Calculated properties

Q: What does HSE06 hybrid DFT give for PdTe₂ [Cmc2₁]?
A: The calculated bandgap energy is 0.00 eV.
As measured, PdTe2 (P-3m1) has a band gap of 0 eV (a metal, no gap).

Q: What does HSE06 hybrid DFT give for Na₄SmTm₃Te₈ [R3̄m] (remark: 4f levels left out)?
A: The calculated bandgap energy is 1.78 eV.

Task: estimate the r2SCAN meta-GGA result for Sc6PdAs2Se3 [C2/m].
Answer: calculated bandgap energy 0.00 eV

Q: What does HSE06 hybrid DFT give for C₇H₁₂Cl₃NO₄S [P1̄]?
A: The calculated bandgap energy is 3.94 eV.

Q: What does HSE06 hybrid DFT give for BaLaCoO₄ [Cm]?
A: The calculated bandgap energy is 0.00 eV.

Q: What does r2SCAN meta-GGA give for HfV₂Ni₄As₄ [Pm]?
A: The calculated bandgap energy is 0.00 eV.

Task: estimate the HSE06 hybrid DFT result for Sr₂Fe₃O₃Se₂ [Pbam].
Answer: calculated bandgap energy 3.22 eV

Q: What does HSE06 hybrid DFT give for ordered ZrSn₀.₅Si₀.₅Te [P4̄m2]?
A: The calculated bandgap energy is 0.00 eV.

Q: What does HSE06 hybrid DFT give for C₄H₁₀N₈O₆Sr [P1̄]?
A: The calculated bandgap energy is 2.93 eV.

Task: estimate the HSE06 hybrid DFT result for La₂OSe₂ [Pnma].
Answer: calculated bandgap energy 2.56 eV

Q: What does HSE06 hybrid DFT give for Ra₂CuHgO₄ [P4/mmm]?
A: The calculated bandgap energy is 1.86 eV.

Q: What does GW (G₀W₀@r2SCAN) give for Ba2MgH6 [P-3m1]?
A: The calculated bandgap energy is 4.91 eV.

Q: What does r2SCAN meta-GGA give for Nb₃SiN [Cmcm]?
A: The calculated bandgap energy is 0.00 eV.

Q: What does r2SCAN meta-GGA give for Zr₄SnC₂Se [P6̄m2]?
A: The calculated bandgap energy is 0.00 eV.

Task: estimate the HSE06 hybrid DFT result for SrGa₂O₄ [P2₁/c].
Answer: calculated bandgap energy 4.53 eV
In the lab, SrGa2O4 (phase not stated) shows an optical gap of 4.7 eV (optical absorption).

Task: estimate the GW (G₀W₀@r2SCAN) result for Y₂InSbO₇ [Imma].
Answer: calculated bandgap energy 4.60 eV
In the lab, Y2InSbO7 (pyrochlore, Fd-3m) shows an optical gap of 2.62 eV.

Q: What does HSE06 hybrid DFT give for K₃TaPo₄ [I4̄3m]?
A: The calculated bandgap energy is 1.54 eV.

Task: estimate the HSE06 hybrid DFT result for C16H17ClO6 [C2].
Answer: calculated bandgap energy 4.89 eV

Task: estimate the HSE06 hybrid DFT result for ThOSe [P4/nmm].
Answer: calculated bandgap energy 1.61 eV
When it is measured, the band gap is 1.65 eV (single crystal, single-crystal optical absorption).

Q: What does HSE06 hybrid DFT give for Ca4SbTe2I [I4/mmm]?
A: The calculated bandgap energy is 1.77 eV.

Q: What does r2SCAN meta-GGA give for Pd₆Au₂In [C2/m]?
A: The calculated bandgap energy is 0.00 eV.

Q: What does HSE06 hybrid DFT give for KTlPaBr₆ [P3̄1c]?
A: The calculated bandgap energy is 3.32 eV.

Task: estimate the r2SCAN meta-GGA result for Nb₃W₂Mo₂ [R3̄m].
Answer: calculated bandgap energy 0.00 eV

Q: What does r2SCAN+U give for MgCrO₃ [P1̄]?
A: The calculated bandgap energy is 0.69 eV.